Calculated properties

## TiMoSe2O2 (space group P-6m2)
GGA-PBE results
remark: doubtful: it includes the strain energy of another functional's geometry
enthalpy of formation: -1.14 eV per atom

## rosiaite (PbSb2O6)
GGA-PBE results
cell length a: 5.382 Å
lattice parameter c: 5.471 Å
calculated density: 6.614 g/cm3
avg. NN distance r_NN: 2.089 Å
experiment: a = 5.295, c = 5.372 Å (diffraction)